Calculations on Hf2Co3NiSi4 [P-4m2] with DFT-PBEsol yield a C44 of 114.6 GPa, a Hill-averaged Poisson ratio of 0.275, a speed of sound (longitudinal, polycrystalline) of 6.116 km/s, a transverse elastic wave velocity in the polycrystal of 3.405 km/s and a Debye temperature ΘD from the average sound velocity of 479.5 K.

With DFT-r2SCAN, we obtain for C8O4Se2 [Pnnm, orthorhombic] (at 1 GPa) a calculated minimum vertical band gap of 1.326 eV.

Calculations on Ca2AlGaN2 [P4mm, tetragonal] with DFT-HSE06 yield a calculated bandgap energy of 0.00 eV.

Calculations on AlB2P2Sb [P3m1, trigonal] with DFT-r2SCAN yield a directional harmonic mean hole mass ⟨1/mh*⟩⁻¹ of 0.277 m0.

With DFT-PBEsol, we obtain for Sn4SSeTe2 [P4/mmm, tetragonal] a formation energy of -0.31 eV/atom.

With DFT-PBEsol, we obtain for MnIr2Ge [Fm-3m] a density of states N(E) averaged over approximately EF ± 0.2 eV of 0.577 states/eV per atom, an average Fermi velocity of 3.288 10⁵ m/s, a DOS spin polarization near EF of 15.30 % and a largest atomic spin magnetic moment of 3.605 μ_B.

With DFT-PBEsol, we obtain for Li2TaO3 [C2/c] a density of states N(E) averaged over approximately EF ± 0.4 eV of 0.310 states/eV per atom and an energy relative to the ordered C2/m structure of 16.18 meV atom⁻¹.

Calculations on FeSn2 [Fddd, orthorhombic] (spins ferromagnetic) with DFT-HSE06 yield a magnetization M of 0.85 μB per atom.

Calculations on Fe3Cu5 [P2/m, monoclinic] (at 16 GPa) with DFT-HSE06 (remark: doubtful: the run may have ended in a false, metastable or unconverged electronic or spin state) yield a density of states N(E) averaged over approximately EF ± 0.4 eV of 0.314 states/eV per atom and a largest atomic spin magnetic moment of 3.242 μ_B.

With rVV10, we obtain for C10H12P2 [P-1] a V/N of 10.3 Å^3/atom.

With r2SCAN+D4, we obtain for C2As4O4Se3 [C2/c, monoclinic] (remark: doubtful) a directional harmonic mean hole mass ⟨1/mh*⟩⁻¹ of 1.143 m0.

With DFT-r2SCAN, we obtain for Cr2Ta2C3 [C2/m, monoclinic] a formation energy of -0.42 eV/atom.

With SCAN+rVV10, we obtain for KCuMnCl6 [P312] a largest atomic spin magnetic moment of 3.962 μ_B.

Calculations on A15 Nb3Ir (-1.2% biaxial strain in the (111) plane) with DFT-r2SCAN yield a V/N of 16.8 Å^3/atom. Measurements on unstrained Nb3Ir (Pm-3n) find a volume of 16.92 Å³/atom (diffraction).

Calculations on TaIrCo4 [F-43m] (-1.5% biaxial strain in the (001) plane) with DFT-r2SCAN yield a magnetization M of 1.23 μB per atom.

With DFT-HSE06, we obtain for HfZr3Se6Te2 [P3m1] (at 4.5 GPa) a density of states N(E) averaged over approximately EF ± 0.4 eV of 0.141 states/eV per atom.

With mBEEF, we obtain for Ga4NAs2P [R3m, rhombohedral] (at 5 GPa) (remark: doubtful: the cell may not be fully relaxed) a density of states N(E) averaged over approximately EF ± 0.2 eV of 0.050 states/eV per atom.

Calculations on BaPb2Te3 [P-3m1, trigonal] with HLE17 yield a directional harmonic mean hole mass ⟨1/mh*⟩⁻¹ of 0.622 m0.

Calculations on Mg3Sn2Se2Te3 [C2/m, monoclinic] with MACE-MPA-0 (machine-learned potential) yield a polycrystalline shear modulus in the Voigt-Reuss-Hill approximation of 22.41 GPa, a polycrystalline Young's modulus (Hill) of 56.52 GPa, a Hill-averaged Poisson ratio of 0.261, a speed of sound (longitudinal, polycrystalline) of 3.639 km/s, a transverse elastic wave velocity in the polycrystal of 2.070 km/s and a Debye temperature ΘD from the average sound velocity of 228.3 K.

Calculations on Zr3Ga3Al2 [Pmmm] (+0.75% biaxial strain in the (100) plane) with DFT-r2SCAN yield a density of states N(E) averaged over approximately EF ± 0.2 eV of 0.458 states/eV per atom, a strain energy of 1.181 meV atom⁻¹ and an average in-plane stress (σxx + σyy)/2 (tensile > 0) of 1.320 GPa.

Calculations on Ti5Al2C3 [R-3m, rhombohedral] (+2% biaxial strain in the (11-20) plane, other dimensions held) with DFT-HSE06 yield a density of states N(E) averaged over approximately EF ± 0.2 eV of 0.237 states/eV per atom.

With rev-vdW-DF2, we obtain for Ge3Bi2Te6 [R-3m] a calculated minimum vertical band gap of 0.586 eV. Measurements on it find a band gap of 0.24 eV (0 K, intrinsic conductivity against temperature).

With DFT-r2SCAN, we obtain for Ag7Al [Fmmm, orthorhombic] a maximum first-shell bond length around aluminum of 2.894 Å.

With DFT-HSE06, we obtain for L10 AuCu [P4/mmm, tetragonal] (+0.8% uniaxial strain along [110]) (remark: doubtful) an average Fermi velocity of 11.03 10⁵ m/s.

Calculations on SrPd4O8 [R-3m] (-1.5% biaxial strain in the (0001) plane) with DFT-r2SCAN yield a unit-cell parameter a of 6.108 Å, a lattice parameter c of 17.98 Å, a ρ of 5.498 g/cm3, an average nearest-neighbor distance of 2.073 Å, a minimum first-shell coordination distance d_min of Pd of 2.019 Å and a maximum first-shell bond length around palladium of 2.133 Å.

Calculations on In2GaBSb4 [I-42m] with DFT-HSE06 (remark: doubtful: the gap is so narrow that the bands may be inverted) yield a directional harmonic mean hole mass ⟨1/mh*⟩⁻¹ of 0.062 m0.

Calculations on tetragonal SiS2 (at 6 GPa) with DFT-HSE06 yield a unit-cell parameter a of 5.097 Å, a lattice parameter c of 8.865 Å, a ρ of 2.660 g/cm3, an average nearest-neighbor distance of 2.111 Å, a minimum first-shell coordination distance d_min of S of 2.111 Å and a maximum first-shell bond length around sulfur of 2.111 Å. Experimentally, SiS2 (I-42d) at ambient pressure has a = 5.42, c = 8.718 Å (X-ray diffraction). Experimentally, SiS2 (Ibam) at ambient pressure has a density of 2020 kg/m³, or 2.02 g/cm³ (298 K).

Calculations on SbAs3Te6 [P21/m] (+3.6% biaxial strain in the (001) plane) with TM yield a directional harmonic mean hole mass ⟨1/mh*⟩⁻¹ of 0.465 m0.

With DFT-r2SCAN, we obtain for Pd5Ni4 [Immm, orthorhombic] (spins ferromagnetic) a formation energy of 0.01 eV/atom.

With DFT-r2SCAN, we obtain for Ta2Ag [Fmmm, orthorhombic] a ρ of 14.69 g/cm3, an average nearest-neighbor distance of 2.806 Å, a unit-cell parameter a of 3.530 Å, a b of 4.362 Å, a lattice parameter c of 13.80 Å and a mean Ag-site bond distance (CN = 12) of 2.975 Å.

With DFT-r2SCAN, we obtain for VPdAu6 [C2/m, monoclinic] a magnetization M of 0.36 μB per atom.

Calculations on PbFCl-type NdSF with DFT-HSE06 yield a magnetization M of 1.00 μB per atom.